First-principles data

When Sc3FeC4 (Immm) is measured, the volume is 11.16 Å³/atom (293 K, diffraction). r²SCAN predicts that Sc3FeC4 in Immm (no spin) has a volume of 11 Å³ per atom.
r²SCAN predicts that Rh$_6$AsP$_2$ in I4/mmm has a volume of 14 Å³ per atom.
r²SCAN gives Pt$_2$B in P6$_3$/mmc a volume of 13 Å³ per atom.
r²SCAN predicts that Ba$_8$Pt$_3$P$_3$ in R3 has a volume of 33 Å³ per atom.
r²SCAN predicts that YO(OH) in P2$_1$/m has a volume of 11 Å³ per atom.
r²SCAN predicts that LuRuSi in P4/nmm has a volume of 18 Å³ per atom.
r²SCAN+rVV10 predicts that Ti$_2$InN MAX phase has a volume of 14 Å³ per atom.
r²SCAN gives Y$_2$B$_2$Br in P$\bar{6}$m2 a volume of 17 Å³ per atom.
r²SCAN+rVV10 gives LaMgSb$_2$ in P4/nmm a volume of 28 Å³ per atom.
r²SCAN gives URuAl in P$\bar{6}$2m (no spin) a volume of 18 Å³ per atom.
In the lab, PtTe (R-3m) shows a volume of 22.65 Å³/atom (diffraction). optB86b-vdW predicts that PtTe in R$\bar{3}$m has a volume of 23 Å³ per atom.
r²SCAN predicts that Pd$_4$P in I422 has a volume of 15 Å³ per atom.